DFT results

* Sn3P4 (space group P-43m), +1.6% biaxial strain in the (111) plane: PBEsol strong-absorption onset (α = 10 μm⁻¹) 1.430 eV, reflectance R at λ = 589 nm 47.67 %, 589 nm refractive index 4.661, extinction coefficient at 589 nm 1.893, 193 nm refractive index 0.944, extinction coefficient at 193 nm 2.411
* tetragonal CrPd (space group P4/mmm): PET-OMat-S (machine-learned potential) formation enthalpy 0.16 eV per atom
* wolframite-type gallium tantalate, (001) in-plane biaxial strain of +3%: MACE-MPA-0+D3(BJ) (machine-learned potential) V/N 11.2 A^3/atom
* tetragonal Hf₂FeNi₉ (space group P4/mmm): r2SCAN+rVV10 net spin moment 0.45 μB per atom
* monoclinic Bi₆Se₅ (space group C2/m): HSE12s+SOC calculated energy gap 0.00 eV
* monoclinic bismuth diselenide (space group C2/m), uniaxial strain ∥ [010]: -1.2%: rev-vdW-DF2 reciprocal of the direction-averaged inverse hole effective mass 0.219 m_e, total energy per atom referenced to zero strain 0.709 meV/atom, uniaxial stress (tension positive) -0.660 GPa
* rhombohedral Ga₂In₅As₂Sb₅ (space group R3m), at 0.5 gigapascals: r2SCAN volumetric strain -0.916 %
* ZrTiN2 (space group C2/m): SevenNet-0 (machine-learned potential) ΔE relative to the C2 configuration 1.178 meV/atom
* rhombohedral Ag₄CuCl₅ (space group R3m): HSE06 crystallographic density D_x 4.313 g/cm3, mean NN distance 2.518 angstrom, unit cell dimension a 4.127 angstrom, c-axis lattice parameter 52.63 angstrom, mean Ag-site bond distance (CN = 4) 2.602 angstrom
* Cd3Zn2Te5 (space group Cm): r2SCAN formation enthalpy -0.56 eV per atom
* MgBeZn4S6 (space group Cm), +2% uniaxial strain along [100]: r2SCAN0 calculated energy gap 4.79 eV
* monoclinic PdAu₂F₅ (space group C2/m), uniaxial strain ∥ [100]: +2%: r2SCAN+D3(BJ) (remark: doubtful) density of electronic states g(E) within roughly 0.2 eV on either side of the Fermi level 0.310 states/eV per atom
* orthorhombic MgV₂O₅ (space group Cmcm), sheared by +3.38% between the [001] and [100] axes: B3PW91 highest spin moment of any atom 1.019 Bohr magnetons
* rhombohedral Ag₂CuAl₄ (space group R3m): LDA V/N 15.0 A^3/atom
* trigonal Ga₅Al₃TeSe₇ (space group P3m1), (0001) in-plane biaxial strain of -1.5%: SCAN reciprocal of the direction-averaged inverse hole effective mass 0.258 m_e
* tetragonal Ba₂IrO₄ (space group I4/mmm), +2% biaxial strain parallel to (001), zero out-of-plane strain: PET-OMat-S (machine-learned potential) total energy per atom referenced to zero strain 9.657 meV/atom, average in-plane stress (σ_xx + σ_yy)/2 (tensile > 0) 4.499 GPa
* monoclinic C₆H₂Cl₂O₄ (space group P2₁/c), at 3 gigapascals: HSE06+D3(BJ) V/N 10.9 A^3/atom; vs lab value: C6H2Cl2O4 (P21/c) at ambient pressure: volume = 12.31 Å³/atom (100 K, diffraction)
* TiNbCd8 (space group P4/m), on the lattice of TiNbAu8: PBEsol density of electronic states g(E) within roughly 0.2 eV on either side of the Fermi level 0.924 states/eV per atom, spin polarization ratio near the Fermi energy 26.77 %, highest spin moment of any atom 0.553 Bohr magnetons
* monoclinic Ge₂C₃ (space group C2/m): mBJ median of the optical transition energies 5.910 eV
* tetragonal La₂ScAlO₆ (space group I4/m): r2SCAN formation enthalpy -3.76 eV per atom
* triclinic C₁₆H₂₂O₈ (space group P1̄), at 1 gigapascals: r2SCAN+D3(BJ) (remark: without LO-TO splitting) top zone-centre optical mode 3172 cm-1
* CuAgAl2S2Te2 (space group C2), P1 order with 50% unlike pairs: MACE-MPA-0 (machine-learned potential) aggregate shear-wave velocity V_S 1.897 km s⁻¹, θ_D^el 218.1 K
* MgZn3Hf4N8 (space group C2): HSE06 V/N 13.6 A^3/atom
* monoclinic ThSnS₃ (space group P2₁/m): MACE-MPA-0 (machine-learned potential) V/N 25.0 A^3/atom
* VGeO4 (space group Cmmm): HSE06 (remark: doubtful) calculated energy gap 0.44 eV
* BiNbO4 (space group Cmc21), -1% uniaxial strain along [010]: HSE06 calculated energy gap 3.61 eV; vs lab value: unstrained BiNbO4 (phase not stated): band gap = 2.6 eV
* hexagonal niobium pentachloride (space group P6₃/mmc): MS0 calculated energy gap 3.09 eV; vs lab value: NbCl5 (C2/m): band gap = 2.7 eV
* orthorhombic ZrNbSiGe (space group Pmmm), (100) in-plane biaxial strain of +0.5%: PET-OMat-S (machine-learned potential) V/N 17.8 A^3/atom
* Nb3PtO8 (space group Cm): r2SCAN density of electronic states g(E) within roughly 0.4 eV on either side of the Fermi level 0.346 states/eV per atom
* cubic TiAg (space group Pm3̄m): r2SCAN crystallographic density D_x 7.403 g/cm3, mean NN distance 2.831 angstrom, unit cell dimension a 3.269 angstrom, mean Ag-site bond distance (CN = 8) 2.831 angstrom
* ScRh (space group P4/mmm): PET-OMat-S (machine-learned potential) V/N 16.9 A^3/atom; vs lab value: ScRh (Pm-3m): volume = 16.45 Å³/atom (diffraction)
* PbPtO4 (space group I41md): PBEsol V/N 12.4 A^3/atom